Simulation summary

* orthorhombic Al6TaV in Cmmm, +1% biaxial strain in the (010) plane: GGA-PBEsol density of states within about 0.4 eV of the Fermi level 0.261 states/eV per atom, energy relative to the unstrained cell 3.073 meV/atom, mean in-plane stress, positive in tension 3.233 GPa
* tetragonal MoPdTaTi in P4mm, +1.5% shear strain between [100] and [001]: HSE density of states within about 0.2 eV of the Fermi level 0.488 states/eV per atom, mean Fermi velocity 4.984 10⁵ m/s
* hexagonal NbP2Zr in P-6m2, at 5 GPa: HSE calculated band gap 0.00 eV
* Lu2Si2O7 in Fd-3m: MACE-MPA-0 (machine-learned potential) bulk modulus 224 GPa
* cubic AsTe in Fm-3m, -0.5% uniaxial strain along [001]: OFR2 density of states within about 0.2 eV of the Fermi level 0.497 states/eV per atom, mean Fermi velocity 15.31 10⁵ m/s, energy relative to the unstrained cell 0.272 meV/atom, uniaxial stress, positive in tension -0.719 GPa
* Mn2SiGe in P21, +0.8% biaxial strain in the (001) plane: r²SCAN (remark: doubtful) volume 12.8 Å³ per atom
* orthorhombic Br2LiO4Sb3 in Amm2, +2% biaxial strain in the (100) plane: r2SCAN+D4+SOC volume 17.9 Å³ per atom
* trigonal CInNbTa in P-3m1: GGA-PBEsol density of states within about 0.2 eV of the Fermi level 0.417 states/eV per atom, shear modulus (Hill average) 109.9 GPa, Young's modulus (Hill average) 274.3 GPa, elastic constant C11 322.5 GPa, elastic constant C12 89.62 GPa, elastic constant C13 126.1 GPa
* hexagonal AuBiSr in P6_3/mmc: HSE volume 30.1 Å³ per atom [experimental value: volume 28.80 Å³/atom (diffraction)]
* monoclinic CoCu3Fe2 in Pm: r²SCAN density of states within about 0.2 eV of the Fermi level 0.530 states/eV per atom, spin polarisation near the Fermi level -43.89 %, largest spin moment on one atom 2.771 μB
* Pb3CdTe4 in R-3m: PBE0 calculated smallest direct gap 1.710 eV
* orthorhombic Al4Cu3Pt9 in Amm2: r²SCAN formation energy -0.71 eV per atom
* tetragonal I4KLa in P4/mmm: BEEF-vdW elastic constant C13 7.12 GPa, elastic constant C33 26.51 GPa, elastic constant C44 3.07 GPa, Poisson's ratio (Hill average) 0.329, longitudinal speed of sound in a polycrystal 2.551 km/s, transverse speed of sound in a polycrystal 1.287 km/s
* cubic CoCu in Pm-3m: MEAM (force field) (remark: without LO-TO splitting) highest zone-center phonon frequency 244 cm⁻¹
* cubic CmPt2 in Fd-3m: r²SCAN (remark: without LO-TO splitting) highest zone-center phonon frequency 219 cm⁻¹
* hexagonal OZr, at 5 GPa: HSE density of states within about 0.2 eV of the Fermi level 0.016 states/eV per atom
* monoclinic Au4HfZn in C2/m: HSE calculated band gap 0.00 eV
* tetragonal Nb2Rh3 in I4/mmm: GGA-PBEsol formation energy -0.36 eV per atom
* orthorhombic Ag5Cu3 in Amm2, +0.8% uniaxial strain along [010]: r²SCAN density of states within about 0.2 eV of the Fermi level 0.257 states/eV per atom, uniaxial stress, positive in tension 0.681 GPa
* tetragonal Mg2Pb2SSe3 in P4mm, at 4.5 GPa: HSE calculated band gap 1.37 eV
* Sr2Au3AlGe4 in P-4m2: vdW-DF3-opt1 density of states within about 0.2 eV of the Fermi level 0.313 states/eV per atom
* orthorhombic Hf4N8SnZr in Amm2: HSE calculated smallest direct gap 1.406 eV
* orthorhombic CFN in Imm2: rVV10 (remark: doubtful) hole mass (harmonic mean over directions) 3.581 m_e
* triclinic Ge2SSe3 in P-1: vdW-DF2 (remark: doubtful: it includes the strain energy of another functional's geometry) formation energy 0.03 eV per atom